First-principles data

Q: What does DFT (PBEsol) give for BaCrO3 (space group Pm-3m) (fixed BaMoO3 cell)?
A: The electronic density of states near the Fermi level (within about 0.2 eV) is 0.765 states/eV per atom, the electron spin polarization in an energy window around E_F is 99.93 %, the Hill-averaged shear modulus G_H is 54.92 GPa, the VRH-averaged elastic modulus E is 141.9 GPa, the stiffness matrix element C11 is 138.5 GPa and the stiffness matrix element C12 is 101.2 GPa.

Q: What does DFT (PBEsol) give for PdCoOS (space group R3m) ((11-20) plane strained biaxially by +2%)?
A: The mean Fermi speed is 2.453 10⁵ m/s, the total energy per atom referenced to zero strain is 10.68 meV per atom and the average in-plane stress (tensile positive) is 6.794 GPa.

Task: estimate the SCAN result for YScBN3 (space group Imm2).
Answer: average electron effective mass 0.42 m₀

Task: estimate the r2SCAN meta-GGA result for β-bismuth trifluoride ((001) plane strained biaxially by -4.5%).
Answer: calculated E_g^dir 4.991 eV

Q: What does r2SCAN meta-GGA give for LiNbO3-type magnesium metasilicate ((0001) plane strained biaxially by +2.4%, remaining dimensions unchanged)?
A: The reciprocal of the direction-averaged inverse hole effective mass is 1.862 m₀.

Task: estimate the DFT (PBE) result for GaNbCGe (space group P3m1).
Answer: electronic density of states near the Fermi level (within about 0.2 eV) 0.442 states/eV per atom

Q: What does r2SCAN meta-GGA give for TaTiCo6Al4 (space group Pmm2) (remark: doubtful: it includes the strain energy of another functional's geometry)?
A: The heat of formation is -0.48 eV/atom.

Q: What does PET-MAD-S 1.6 (machine-learned potential) give for LiInPCl (space group P-6m2)?
A: The heat of formation is -0.51 eV/atom.

Task: estimate the r2SCAN meta-GGA result for a 2D sheet of molybdenum diselenide (+1.5% in-plane biaxial strain).
Answer: average nearest-neighbor distance ⟨d_NN⟩ 2.544 angstrom, thickness between the outermost atoms 3.278 angstrom, minimum distance from Mo to its nearest neighbors 2.544 angstrom and longest Mo–X distance (X = first-shell neighbor) 2.544 angstrom

Measurements on CdO (Fm-3m) find a Debye temperature of 255 K (NaCl structure, diffraction, divalent-ion scattering factors, X-ray Debye-Waller factors).
Task: estimate the optB88-vdW result for B1 cadmium oxide.
Answer: aggregate compressional wave velocity V_P 4.977 km/s, v_t (polycrystal) 2.466 km/s and Θ_D (elastic) 344.9 K

Task: estimate the DFT (PBE) result for ordered In0.8Ga0.2Sb (space group I-4m2).
Answer: cell volume per atom 35.2 Å3/atom

Q: What does optB88-vdW give for GeSi5 (space group P3m1) ((0001) plane strained biaxially by +1.5%)?
A: The lowest zone-centre optic mode frequency (negative when imaginary) is 87.43 cm^-1.

Task: estimate the DFT-LDA result for SnPb3Br8 (space group P-6m2) (remark: without LO-TO splitting).
Answer: highest-frequency Γ mode without LO–TO splitting 187 cm^-1

When unstrained Ba2YNbO6 (Fm-3m) is measured, the volume is 14.99 Å³/atom (diffraction).
Q: What does PET-OMAD-S (machine-learned potential) give for double perovskite BYNO ((111) plane strained biaxially by +2%)?
A: The cell volume per atom is 15.3 Å3/atom.

Task: estimate the DFT (PBE) result for ordered CuIn0.5Al0.5O2 (space group P-3m1).
Answer: stiffness matrix element C33 407.2 GPa and stiffness matrix element C44 25.45 GPa

Q: What does vdW-DF-cx give for vanadium nitride (space group P4/nmm) (2 GPa)?
A: The N(E_F) is 0.753 states/eV per atom and the mean Fermi speed is 4.595 10⁵ m/s.

Q: What does DFT (PBE) give for Zr3Ni4Si6 (space group I4/mmm)?
A: The largest on-site spin moment is 0.000 μB.

Task: estimate the RPBE result for BaCd2S3 (space group Cmmm) (at 1 GPa).
Answer: calculated energy gap 0.15 eV

Task: estimate the GFN1-xTB (tight binding) result for ordered Si0.375Ge0.625 (space group Pmm2) ((100) plane strained biaxially by -1.5%).
Answer: total energy per atom referenced to zero strain 4.731 meV per atom and average in-plane stress (tensile positive) -2.135 GPa

Task: estimate the DFT (PBEsol) result for cesium lead chloride (space group I4/mcm).
Answer: energy difference ΔE with respect to the Pm-3m phase -13.31 meV per atom

Task: estimate the Vashishta (force field) result for 8H-silicon carbide (space group P63mc) (uniaxially strained by -0.5% along [1-100]).
Answer: total energy per atom referenced to zero strain 0.270 meV per atom and applied uniaxial stress (σ > 0 for tension) -1.678 GPa

Task: estimate the r2SCAN meta-GGA result for a 2D sheet of tungsten ditelluride.
Answer: lowest zone-centre optic mode frequency (negative when imaginary) 122.9 cm^-1

Task: estimate the DFT (PBE) result for SrTl2 (space group P63/mmc) (on the lattice of BaTl2).
Answer: electronic density of states near the Fermi level (within about 0.2 eV) 0.338 states/eV per atom

Task: estimate the DFT (PBEsol) result for ordered Na0.75Li0.25AlO2 (space group C2).
Answer: ⟨d⟩ from the Na site to its 2 NNs 2.244 angstrom